formula & symmetry & case & theory & volume per atom [Å3/atom] & experiment \\
\hline
BiCu$_{2}$LaO$_{2}$Se$_{2}$ & P4mm & (100) biaxial strain, ε = +1.5% & r²SCAN & 18.1 & - \\
Y2AlSi2 & Immm & +1% biaxial strain in the (001) plane & HSE & 20.5 & unstrained Y2AlSi2 (Immm): volume = 20.17 Å³/atom (diffraction) \\